{"compound": "Re₂Co₂Pd₂GaAl", "space_group": "P-4m2", "method": "AM05", "magnetic moment per atom [μ_B/atom]": 0.38}
{"compound": "BaCa₂CuSi₂O₈", "space_group": "P-3m1", "method": "PBEsol+SOC", "magnetic moment per atom [μ_B/atom]": 0.07}
{"compound": "Mn2AlZn", "space_group": "P4/mmm", "method": "GGA-PBEsol", "magnetic moment per atom [μ_B/atom]": 1.16}
{"compound": "VPt3", "space_group": "P63/mmc", "system": "spins alternating (0001) planes", "method": "GGA-PBEsol", "magnetic moment per atom [μ_B/atom]": 0.00, "experiment": "VPt3 (Pm-3m): saturation moment per atom 0.025 μB (4.2 K, high-field magnetization to 150 kOe)"}
{"compound": "Al2Fe3Ge", "space_group": "R-3m", "method": "AM05+SOC", "remark": "not the ground state", "magnetic moment per atom [μ_B/atom]": 0.74}
{"compound": "UPSe", "space_group": "P4/nmm", "method": "GGA-PBEsol", "magnetic moment per atom [μ_B/atom]": 0.70, "experiment": "UPSe (I4/mmm): saturation moment per atom 0.3433 μB (5 K, spontaneous moment from easy-axis magnetisation)"}
{"compound": "VZnGa intermetallic", "space_group": "P6₃/mmc", "system": "under 3 GPa", "method": "r²SCAN", "magnetic moment per atom [μ_B/atom]": 0.51}
{"compound": "VSnSe₃Te", "space_group": "Pm", "system": "lattice fixed to that of VPtSe₃Te", "method": "HSE06+D3(BJ)", "magnetic moment per atom [μ_B/atom]": 0.28}
{"compound": "rubidium silver chromium iodide (Rb₂AgCrI₆)", "space_group": "P-3m1", "system": "ferromagnetic configuration", "method": "GGA-PBEsol", "magnetic moment per atom [μ_B/atom]": 0.30}
{"compound": "EuCu4P3", "space_group": "P4/mmm", "method": "PBEsol+SOC", "magnetic moment per atom [μ_B/atom]": 0.82}
{"compound": "manganese boride (Mn₃B₄)", "space_group": "Immm", "system": "under 16 GPa", "method": "v2-sregTM", "magnetic moment per atom [μ_B/atom]": 0.81}
{"compound": "Rh₅Ni intermetallic", "space_group": "P-3m1", "method": "GGA-PBEsol", "magnetic moment per atom [μ_B/atom]": 0.11}
{"compound": "magnesium vanadium bromide (MgVBr₆)", "space_group": "R-3", "system": "+1.5% isotropic strain within the (0001) plane", "method": "GGA-PBEsol", "magnetic moment per atom [μ_B/atom]": 0.12}
{"compound": "Pd₃PtNi₆ intermetallic", "space_group": "Cm", "system": "Cm chemical order, 41% hetero-pairs", "method": "r²SCAN", "magnetic moment per atom [μ_B/atom]": 0.63}
{"compound": "RbCrS2O8", "space_group": "P-3", "system": "on the lattice of KCrS2O8", "method": "HSE", "magnetic moment per atom [μ_B/atom]": 0.25, "experiment": "unstrained RbCrS2O8 (P-3): saturation moment per atom 0.25 μB (powder, 1.8 K, magnetisation against field)"}
{"compound": "Fe5Co6Pb", "space_group": "Immm", "method": "HSE", "magnetic moment per atom [μ_B/atom]": 2.17}
{"compound": "Heusler Co2FeGe", "space_group": "Fm-3m", "method": "LDA", "magnetic moment per atom [μ_B/atom]": 1.25, "experiment": "saturation moment per atom 1.435 μB (full-Heusler)"}
{"compound": "plutonium sulfide (PuS)", "space_group": "P6₃/mmc", "system": "relaxed from the NiAs structure type", "method": "LDA", "magnetic moment per atom [μ_B/atom]": 2.78}
{"compound": "MnSiN₂", "space_group": "P6₃/mmc", "method": "r²SCAN", "remark": "not the ground state", "magnetic moment per atom [μ_B/atom]": 0.75}
{"compound": "MnNi₅ intermetallic", "space_group": "C2/m", "method": "r²SCAN", "magnetic moment per atom [μ_B/atom]": 1.15}
{"compound": "CaEuMg₄Cu₄ intermetallic", "space_group": "P-1", "method": "r²SCAN", "magnetic moment per atom [μ_B/atom]": 0.72}
{"compound": "Mo₄Rh₈Co₃Ni intermetallic", "space_group": "Cm", "system": "-1% isotropic strain within the (010) plane", "method": "HSE", "magnetic moment per atom [μ_B/atom]": 0.44}
{"compound": "FeSbO₄", "space_group": "C2", "method": "r²SCAN", "magnetic moment per atom [μ_B/atom]": 0.00}
{"compound": "niobium tin vanadium sulfide (Nb₂SnVS₈)", "space_group": "Pmm2", "method": "LDA", "remark": "doubtful", "magnetic moment per atom [μ_B/atom]": 0.09}
{"compound": "La₃NdTe₄Cl₄", "space_group": "Pmm2", "method": "B3PW91", "magnetic moment per atom [μ_B/atom]": 0.25}
{"compound": "Co2FeAl", "space_group": "Fm-3m", "method": "HSE", "magnetic moment per atom [μ_B/atom]": 1.25, "experiment": "saturation moment per atom 1.24 μB (bulk)"}
{"compound": "UPd₂Sn₂ intermetallic", "space_group": "I4/mmm", "method": "r²SCAN", "magnetic moment per atom [μ_B/atom]": 0.00}
{"compound": "inverse trirutile Cr₂TeO₆", "system": "magnetic moments reversed on every other (100) plane", "method": "r2SCAN0", "magnetic moment per atom [μ_B/atom]": 0.00}
{"compound": "Mn₂B₂Al MAB phase", "space_group": "Cmmm", "method": "GGA-PBEsol", "magnetic moment per atom [μ_B/atom]": 0.14}
{"compound": "barium cobalt vanadium oxide (Ba₃CoV₂O₉)", "space_group": "P-3m1", "method": "GGA-PBEsol", "magnetic moment per atom [μ_B/atom]": 0.20}
{"compound": "NpSe", "space_group": "Fm-3m", "method": "r²SCAN", "magnetic moment per atom [μ_B/atom]": 2.22}
{"compound": "Rb₂CrCl₂Br₂", "space_group": "I4/mmm", "method": "r²SCAN", "magnetic moment per atom [μ_B/atom]": 0.57}